Simulation summary

compound; symmetry; case; expt.; theory; remark; maximum zone-center phonon frequency (no LO-TO splitting) [cm-1]
NaICl2; C2/c; -; -; PBE0; without LO-TO splitting; 272
baddeleyite-type TiO2; P21/c; +3% biaxial strain in the (001) plane, other dimensions held; unstrained TiO2 (rutile, P42/mnm): highest zone-centre phonon 826 cm⁻¹ (Raman); PET-MAD-S 1.6 (machine-learned potential); without LO-TO splitting; 778
RhBiSe; P213; -; -; PBEsol; without LO-TO splitting; 226
Ca2Li3Ga; Cm; -; -; PET-OMat-S (machine-learned potential); without LO-TO splitting; 319
pyrite-type silicon dioxide; Pa-3; at 3 GPa; SiO2 (P42/mnm) at ambient pressure: highest zone-centre phonon 966.2 cm⁻¹ (Raman); PET-OMAD-S (machine-learned potential); without LO-TO splitting; 814
CdInSbS; R3m; -; -; r2SCAN; without LO-TO splitting; 268
BaMgPt2In; I-4m2; -; -; HSE06; without LO-TO splitting; 233
BaSrAgBi; F-43m; +4.5% biaxial strain in the (111) plane, other dimensions held; -; PET-OMAD-S (machine-learned potential); without LO-TO splitting; 93
K2Li2Cd2Se3S; C2; -; -; PET-MAD-S 1.6 (machine-learned potential); without LO-TO splitting; 348
Al5P2As3; I-4m2; -; -; r2SCAN; without LO-TO splitting; 451
HfZrNbN2; R3m; -; -; PBEsol; without LO-TO splitting; 547
zinc-blende AlP; F-43m; +3% biaxial strain in the (111) plane, other dimensions held; unstrained AlP (zincblende, F-43m): zone-centre TO phonon 54.5 meV, or 440 cm⁻¹; PBEsol; without LO-TO splitting; 412
Si3C; P-3m1; +2% uniaxial strain along [11-20]; -; HSE12s; without LO-TO splitting; 785
Bi2OS2; P4/nmm; -; -; rVV10; without LO-TO splitting; 446
CaYAu2Ge2; P-3m1; -; -; HSE06; without LO-TO splitting; 200
Al5P4As; I-4m2; -; -; GFN1-xTB (tight binding); without LO-TO splitting; 424
NiP2 (nickel diphosphide); Pnnm; -; -; PBEsol; without LO-TO splitting; 455
Ta3NbCr8; P-4m2; -; -; PBEsol; without LO-TO splitting; 420
Hg2GeTe4; I-4; -; -; HSE06; without LO-TO splitting; 238
Zn2Cd3SSe4; Imm2; -; -; PET-OMat-S (machine-learned potential); without LO-TO splitting; 268
TaVCN; P63mc; -; -; HSE06; without LO-TO splitting; 738
WTlOBr4; C2/m; -; -; rVV10; without LO-TO splitting; 474
CrAu3; Pm-3m; -; -; PET-OMat-S (machine-learned potential); without LO-TO splitting; 172
Sr2Ni2Ru2Si3Ge; C2; -1.5% biaxial strain in the (001) plane; -; PBEsol; without LO-TO splitting; 416
PbLaAgSeTe2; Cmcm; -; -; r2SCAN; without LO-TO splitting; 147
Hg2Cd4S3Se3; P3m1; on the lattice of Hg2Zn4S3Se3; -; SevenNet-0 (machine-learned potential); without LO-TO splitting; 317
Li2TlNO4; I-42m; -; -; PBEsol; without LO-TO splitting; 848
LiGaO2 (lithium gallium oxide); I-42d; -; -; PBEsol; without LO-TO splitting; 681
Nb3Ru4Ag; I4/mmm; -; -; SevenNet-0 (machine-learned potential); without LO-TO splitting; 190
Be3CdS3Se; R3m; -; -; r2SCAN; without LO-TO splitting; 624
In4AsSb3; Pmm2; +1% biaxial strain in the (001) plane; -; PET-OMat-S (machine-learned potential); without LO-TO splitting; 188
Ni3Al (trinickel aluminide); Fm-3m; -; -; r2SCAN; without LO-TO splitting; 336